Computed values

C₄H₁₀N₂O₄ in P2₁2₁2₁, #19 (-0.5% (001) biaxial strain) was studied in DD-RSH-CAM, where its computed smallest valence-to-conduction band gap at the same k-point equals 9.771 eV. Measurements on unstrained C4H10N2O4 (P212121) find an optical gap of 5.1 eV (single crystal, UV-vis absorbance and diffuse reflectance edge). C₁₀H₁₈Br₂N₄O₂Sn in P1̄, #2 was studied in GAM, where its computed smallest valence-to-conduction band gap at the same k-point equals 3.736 eV. CsFeI₃ in P6₃/mmc, #194 (alternating spin-up and spin-down (0001) planes) was studied in HSE06, where its computed smallest valence-to-conduction band gap at the same k-point equals 3.365 eV, its maximum atom-resolved spin moment equals 3.689 μ_B and its energy relative to the ferromagnetically initialized state equals -15.61 meV per Fe atom. Within SG4, SrSn₃Ti₄O₁₂ in Amm2, #38 is found to have a computed smallest valence-to-conduction band gap at the same k-point of 1.230 eV. Within TASK, SnO in Pmn2₁, #31 (+1.8% [001]/[010] shear strain) is found to have a computed smallest valence-to-conduction band gap at the same k-point of 3.184 eV. In the lab, unstrained SnO (P4/nmm) shows a smallest direct gap of 2.27 eV. Rb₃TaTe₄ in I4̄3m, #217 (+3.6% (001) biaxial strain) was studied in r2SCAN+rVV10, where its computed smallest valence-to-conduction band gap at the same k-point equals 1.662 eV. Within HSE06, Li₂Ba₂SbBi in P6̄m2, #187 is found to have a computed smallest valence-to-conduction band gap at the same k-point of 1.323 eV and a hole conductivity effective mass (directional harmonic mean) of 0.215 m0. ordered Pb₂CdTe₀.₅S₀.₅Se₂ in C2, #5 was studied in M06-SX, where its computed smallest valence-to-conduction band gap at the same k-point equals 1.286 eV. Within r²SCAN, Ga₇P₂As₄Sb in R3m, #160 is found to have a computed smallest valence-to-conduction band gap at the same k-point of 0.204 eV. Within RS-DDH, CH7F5N6O2S in P-1 (at 3 GPa) is found to have a computed smallest valence-to-conduction band gap at the same k-point of 6.685 eV. C₂H₂N₂O in Pnma, #62 (at 2 gigapascals) was studied in r2SCAN+D3(BJ)-ATM, where its computed smallest valence-to-conduction band gap at the same k-point equals 4.173 eV. Within HSE06, ordered Y₃Sc₀.₅Ga₀.₅N₄ in P2/m, #10 is found to have a computed smallest valence-to-conduction band gap at the same k-point of 1.318 eV. Au₂CdSnS₄ in Pmn2₁, #31 was studied in HSE06, where its computed smallest valence-to-conduction band gap at the same k-point equals 1.831 eV. Within PBEsol+D3, MgGa₂SSe₃ in P1, #1 (uniaxial [001] strain of +2%) is found to have a computed smallest valence-to-conduction band gap at the same k-point of 1.985 eV. Within HSE12s, ordered Hg₀.₅Cd₀.₅S₀.₅Se₀.₅ in Cm, #8 is found to have a computed smallest valence-to-conduction band gap at the same k-point of 1.005 eV. Within PBEsol, K₃Mg₂F₇ in I4/mmm, #139 (-1% (001) biaxial strain) is found to have a computed smallest valence-to-conduction band gap at the same k-point of 7.008 eV. ordered In₀.₆Ga₀.₄P in C2, #5 was studied in HSE06, where its computed smallest valence-to-conduction band gap at the same k-point equals 1.841 eV. Within HSE06, Gd2S3-type Sc₂O₃ in Pnma, #62 is found to have a computed smallest valence-to-conduction band gap at the same k-point of 4.026 eV. Measurements on Sc2O3 (Ia-3) find a band gap of 5.7 eV. Within HSE06, MgGeZn4O6 in P3 (on the lattice of MgCdZn4O6) (remark: doubtful: a control may not isolate what it is meant to, or may not be quite as described) is found to have a computed smallest valence-to-conduction band gap at the same k-point of 2.740 eV. SrMg₃Ge₈O₂₀ in Pm, #6 was studied in LDA, where its computed smallest valence-to-conduction band gap at the same k-point equals 2.722 eV. Within mBJ, ordered Mg₀.₂₅Zn₀.₅Hg₀.₂₅Te in I4̄, #82 is found to have a computed smallest valence-to-conduction band gap at the same k-point of 1.737 eV. Within LDA, H₂Ca₂O₃ in P3̄m1, #164 (uniaxial [112̄0] strain of +1.6%) is found to have a computed smallest valence-to-conduction band gap at the same k-point of 3.733 eV. Within PBEsol, SrAl₂TiO₆ in R32, #155 is found to have a computed smallest valence-to-conduction band gap at the same k-point of 1.968 eV. MgPb₃S₂SeTe in I4mm, #107 (uniaxial [110] strain of +0.8%) was studied in LDA (VWN), where its computed smallest valence-to-conduction band gap at the same k-point equals 0.672 eV. Within HSE06, famatinite Cu₃SbS₄ (remark: doubtful) is found to have a computed smallest valence-to-conduction band gap at the same k-point of 0.471 eV. In the lab, Cu3SbS4 (I-42m) shows a band gap of 0.74 eV (famatinite, 298 K). Ga2Se3 in P61 was studied in PBEsol, where its computed smallest valence-to-conduction band gap at the same k-point equals 0.873 eV. When Ga2Se3 (α, sphalerite, F-43m) is measured, the smallest direct gap is 2.1 eV. Sr₃Bi₂Se₆ in R3̄m, #166 (uniaxial [11̄00] strain of +1.2%) was studied in HSE06+D3(BJ), where its computed smallest valence-to-conduction band gap at the same k-point equals 1.225 eV. Within AM05, PbCdSTe in R3m, #160 (+3% (0001) biaxial strain) is found to have a computed smallest valence-to-conduction band gap at the same k-point of 0.581 eV. Au2CdSiS4 in I-42m was studied in HSE06, where its computed smallest valence-to-conduction band gap at the same k-point equals 1.026 eV. Within MS-B86bl, K₂CaH₄ in I4/mmm, #139 is found to have a computed smallest valence-to-conduction band gap at the same k-point of 4.019 eV. BN in Fmm2, #42 was studied in DD-r2SCANH, where its computed smallest valence-to-conduction band gap at the same k-point equals 7.237 eV. Experimentally, BN (hexagonal (h-BN), P63/mmc) has a smallest direct gap of 6.4 eV (film, 300 K, photocurrent spectroscopy). MgSc2Se2Te2 in C2 (on the lattice of MgAl2Se2Te2) was studied in PBEsol, where its computed smallest valence-to-conduction band gap at the same k-point equals 1.532 eV.